DFT results

| crystal | space group | case | functional | remark | result | experiment |
|---|---|---|---|---|---|---|
| Nb-Ir compound NbIr | P4/mmm, #123 | +1% uniaxial strain parallel to [001] | DFT (r2SCAN) | - | DOS within ~0.2 eV of E$_{F}$ 0.796 states/eV per atom; ⟨v$_{F}$⟩ 6.383 10⁵ m/s; uniaxial tensile stress (negative in compression) 3.405 GPa | - |
| Bi$_{3}$O$_{16}$SbV$_{4}$ | P2, #3 | (100)-plane biaxial strain: +0.8% | DFT (r2SCAN) | - | mean atomic volume 13.4 Å³ per atom | - |
| lanthanum gold nitride La₃AuN₃ | P4/mmm, No. 123 | uniaxial strain ∥ [100]: +1.5% | hybrid DFT (HSE06) | - | DOS within ~0.2 eV of E$_{F}$ 0.223 states/eV per atom; energy difference ΔE with respect to the unstrained lattice 2.027 meV per atom; uniaxial tensile stress (negative in compression) 2.418 GPa | - |
| C$_{4}$H$_{12}$F$_{4}$O$_{2}$Se$_{2}$Sn$_{2}$ | P$\bar{1}$, #2 | at 4 GPa | B1WC | - | calculated smallest direct gap 4.766 eV | - |
| InBi | P4/nmm | - | DFT (r2SCAN) | doubtful: the k-mesh, or the interpolation on it, may be too coarse | DOS within ~0.2 eV of E$_{F}$ 0.233 states/eV per atom; ⟨v$_{F}$⟩ 6.129 10⁵ m/s | - |
| zinc copper selenide (Zn$_{3}$CuSe$_{4}$) | P$\bar{4}$3m, #215 | - | DFT-PBEsol | without LO-TO splitting | top zone-centre optical mode 219 1/cm | - |
| Hf3FeIr2 | P4/mmm | +2.4% biaxial strain in the (001) plane, other dimensions held | SOGGA | - | DOS spin polarization near E$_{F}$ 28.30 %; largest single-site spin moment (m$_{max}$) 0.965 μB; energy difference ΔE with respect to the unstrained lattice 24.77 meV per atom; average in-plane stress (tensile positive) 10.06 GPa | - |
| BrCa$_{4}$ClH$_{6}$ | C2/m, #12 | +3% uniaxial strain parallel to [010] | SevenNet-0 (machine-learned potential) | - | mean atomic volume 14.8 Å³ per atom | - |
| As$_{4}$Ba$_{2}$Cr$_{4}$N | Pmmm, #47 | NM calculation | SCAN+rVV10 | doubtful: it includes the strain energy of another functional's geometry | energy difference ΔE relative to the ferromagnetically initialised solution 661.5 meV per Cr atom | - |
| Mo-Al compound MoAl$_{5}$ | P6$_{3}$22, #182 | - | DFT (r2SCAN) | - | mean atomic volume 15.1 Å³ per atom | volume = 15.43 Å³/atom (diffraction) |
| zinc nitride (ZnN$_{6}$) | P2$_{1}$/c, #14 | - | OFR2 | doubtful: it includes the strain energy of another functional's geometry | E$_{f}$ 0.32 eV/atom | ZnN6 (phase not stated): formation enthalpy = 52 kcal/mol (298.15 K) |
| O$_{6}$Si$_{2}$Ti | C2, #5 | +3.6% uniaxial strain parallel to [010] | DFT (LDA) | doubtful | m$_{h}$* (harmonic average over directions) 2.485 m_e | - |
| AgAlGeS$_{4}$ | I$\bar{4}$, #82 | +2% [001] uniaxial strain, lateral dimensions fixed | vdW-DF-C09 | - | m$_{h}$* (harmonic average over directions) 1.268 m_e | - |
| Mg6TiO8 | Fm-3m | - | hybrid DFT (HSE06) | - | calculated smallest direct gap 5.591 eV; m$_{h}$* (harmonic average over directions) 1.953 m_e | - |
| SSe$_{5}$SnZr$_{2}$ | Cm, #8 | (001)-plane biaxial strain: +0.8% | HSE06+D3(BJ) | - | calculated smallest direct gap 0.957 eV | - |
| Ta2Nb3Pd | Cmmm | - | r2SCAN+rVV10 | - | mean atomic volume 17.3 Å³ per atom | - |